DFT results

Measurements on Sb (Fm-3m) find a volume of 24.49 Å³/atom (diffraction). We ran LDA on fcc Sb and found that its volume is 26 A^3/atom. We ran MACE-MPA-0 (machine-learned potential) on Ni<sub>7</sub>GaAs<sub>2</sub> in I4/mmm, No. 139 and found that its enthalpy of formation is -0.3 eV per atom. When Ag<sub>4</sub>Al in R-3m, No. 166 is calculated with LDA, the volume is 16 A^3/atom. When Gd<sub>2</sub>Ni<sub>8</sub>GaGe in Immm, No. 71 is calculated with r2SCAN, the calculated band gap is 0.0 eV. When CoIr<sub>2</sub>Zn in P4mm, No. 99 is calculated with PBEsol+DMFT, the largest lasting magnetic moment of any d shell in the paramagnetic regime is 0.468 Bohr magnetons, the max. d-shell μ<sub>inst</sub> is 1.496 Bohr magnetons and the QP mass enhancement is 1.435. When Hf2ZrMoN2 in Amm2 is calculated with AM05, the volume is 14 A^3/atom. We ran MS-B86bl on Ti3Nb2C4 in C2/m and found that its D(E) averaged from about 0.2 eV below to about 0.2 eV above E<sub>F</sub> is 0.341 states/eV per atom. We ran PBEsol on Ir<sub>5</sub>Al<sub>7</sub> in P3m1, No. 156 (with the lattice vectors of Ir<sub>5</sub>Co<sub>7</sub>) and found that its calculated band gap is 0.0 eV. We ran r2SCAN on ordered W<sub>0.8</sub>Mo<sub>0.2</sub>N in P-6m2, No. 187 ((11-20) in-plane biaxial strain of -1.5%, no out-of-plane cell relaxation) and found that its D(E) averaged from about 0.2 eV below to about 0.2 eV above E<sub>F</sub> is 0.504 states/eV per atom, its strain-induced change in total energy is 14.89 meV atom⁻¹ and its direction-averaged in-plane stress σ<sub>ip</sub> (positive for tension) is -15.61 GPa. We ran BLYP on Co<sub>5</sub>Fe in Cmmm, No. 65 and found that its calculated band gap is 0.0 eV. We ran r2SCAN on SrCu<sub>2</sub>O<sub>2</sub> in I4<sub>1</sub>/amd, No. 141 ((100) in-plane biaxial strain of +2%, no out-of-plane cell relaxation) and found that its electron effective mass is 1.26 mₑ. We ran HSE06 on Mg2AlNbO6 in Fm-3m and found that its enthalpy of formation is -2.5 eV per atom. When C<sub>6</sub>H<sub>6</sub>N<sub>2</sub>O<sub>2</sub>Te in P-1, No. 2 is calculated with r2SCAN+D3(BJ), the cell parameter a is 4.892 angstrom, the unit-cell parameter b is 6.164 angstrom, the length of lattice vector c is 13.08 angstrom, the ρ<sub>calc</sub> is 2.277 g/cm³, the average nearest-neighbor distance is 1.184 angstrom and the shortest bond length from C to its first coordination sphere is 1.080 angstrom. We ran PBEsol on Sr4ZnCdO6 in C2/m (at 6 GPa) and found that its calculated E<sub>g</sub>^dir is 0.897 eV. We ran r2SCAN+D3(BJ) on Cd<sub>2</sub>Al<sub>2</sub>O<sub>4</sub>Se in P-3m1, No. 164 and found that its ρ<sub>calc</sub> is 5.798 g/cm³, its average nearest-neighbor distance is 2.000 angstrom, its cell parameter a is 3.436 angstrom, its length of lattice vector c is 11.81 angstrom and its O-site bond distance averaged over the first neighbor shell is 1.908 angstrom. We ran PBEsol on Sc<sub>2</sub>Ni<sub>2</sub>Zn in Immm, No. 71 and found that its enthalpy of formation is -0.5 eV per atom. We ran PBEsol on Ti2Ta2Nb2C3 in C2/m (-1.5% uniaxial strain along [100]) and found that its volume is 13 A^3/atom. When HfSn<sub>4</sub>S<sub>4</sub>Se<sub>6</sub> in P3m1, No. 156 ((0001) plane strained biaxially by -1%) is calculated with evGW@r2SCAN, the absorption edge at α = 10 μm⁻¹ is 2.700 eV, the spectral reflectance at 589 nm is 27.30 %, the index of refraction at 589 nm is 3.187, the 589 nm extinction coefficient is 0.056, the index of refraction at 193 nm is 2.785 and the 193 nm extinction coefficient is 2.242. Experimentally, unstrained BaZn2As2 (tetragonal ThCr2Si2-type (beta), I4/mmm) has a band gap of 0.23 eV (ceramic, four-probe dc conductivity). We ran revTPSS on BaZn<sub>2</sub>As<sub>2</sub> in P-3m1, No. 164 ((0001) plane strained biaxially by +2%) and found that its calculated band gap is 0.2 eV. We ran PBEsol on TaCu in P2<sub>1</sub>/m, No. 11 (remark: doubtful: it relaxed to a cell whose proportions differ from the given one's by over 8%) and found that its D(E) averaged from about 0.2 eV below to about 0.2 eV above E<sub>F</sub> is 0.677 states/eV per atom, its ⟨v<sub>F</sub>⟩ is 3.669 10⁵ m/s, its shear modulus (VRH average) is 58.87 GPa, its VRH Young's modulus is 160.3 GPa, its ν<sub>VRH</sub> is 0.361 and its longitudinal wave speed c<sub>L</sub> in a polycrystal is 4.409 km/s. We ran AM05 on AlB2-type HfB<sub>2</sub> in P6/mmm, No. 191 ([0001] axis strained uniaxially by +2%) and found that its lowest optical phonon frequency at Γ (imaginary shown as negative) is 445.3 cm⁻¹. We ran HSE12s+SOC on La<sub>2</sub>Ru<sub>2</sub>GaSi in P4mm, No. 99 (with the lattice vectors of La<sub>2</sub>Ru<sub>2</sub>SnSi) and found that its D(E) averaged from about 0.2 eV below to about 0.2 eV above E<sub>F</sub> is 0.753 states/eV per atom. When SnHg2STe2 in P3m1 is calculated with PET-MAD-S 1.6 (machine-learned potential), the compression modulus is 31 GPa. We ran CHGNet 0.3.0+D3(BJ) (machine-learned potential) on MgAg<sub>2</sub>ZrSe<sub>4</sub> in I-4, No. 82 ((001) plane strained biaxially by +1.2%) and found that its volume is 27 A^3/atom. We ran PBEsol on Hf<sub>2</sub>ZrTiO<sub>8</sub> in P-42m, No. 111 ((001) plane strained biaxially by +1%) and found that its cell parameter a is 5.076 angstrom, its length of lattice vector c is 5.001 angstrom, its ρ<sub>calc</sub> is 8.042 g/cm³, its average nearest-neighbor distance is 1.995 angstrom, its shortest bond length from Zr to its first coordination sphere is 2.086 angstrom and its d<sub>max</sub> from Zr to its first coordination shell is 2.347 angstrom. When Ag<sub>7</sub>In in Fm-3m, No. 225 is calculated with SCAN+rVV10 (remark: doubtful: the k-mesh, or the interpolation on it, may be too coarse), the D(E) averaged from about 0.2 eV below to about 0.2 eV above E<sub>F</sub> is 0.191 states/eV per atom. We ran TM on Os<sub>5</sub>Ir in Amm2, No. 38 and found that its D(E) averaged from about 0.2 eV below to about 0.2 eV above E<sub>F</sub> is 0.577 states/eV per atom. We ran rMGGAC on KCoBr3 in P63/mmc (no spin) and found that its D(E) averaged from about 0.2 eV below to about 0.2 eV above E<sub>F</sub> is 0.999 states/eV per atom. We ran r2SCAN on UPdSb<sub>2</sub> in P4/nmm, No. 129 ((001) plane strained biaxially by +2%) and found that its D(E) averaged from about 0.4 eV below to about 0.4 eV above E<sub>F</sub> is 0.672 states/eV per atom and its maximum local spin moment is 2.322 Bohr magnetons. We ran r2SCAN on Mn<sub>5</sub>PtPdNi<sub>3</sub> in Amm2, No. 38 and found that its D(E) averaged from about 0.2 eV below to about 0.2 eV above E<sub>F</sub> is 0.344 states/eV per atom, its spin polarization ratio near the Fermi energy is -16.22 % and its maximum local spin moment is 4.031 Bohr magnetons. We ran PBEsol on Ti3Pt3Ge2Si in Imm2 (-0.8% biaxial strain in the (001) plane) and found that its harmonic average of the effective mass of holes over crystal directions is 0.705 mₑ, its strain-induced change in total energy is 1.439 meV atom⁻¹ and its direction-averaged in-plane stress σ<sub>ip</sub> (positive for tension) is -1.593 GPa. When B13C2 in R-3m is calculated with LAK, the enthalpy of formation is -0.1 eV per atom.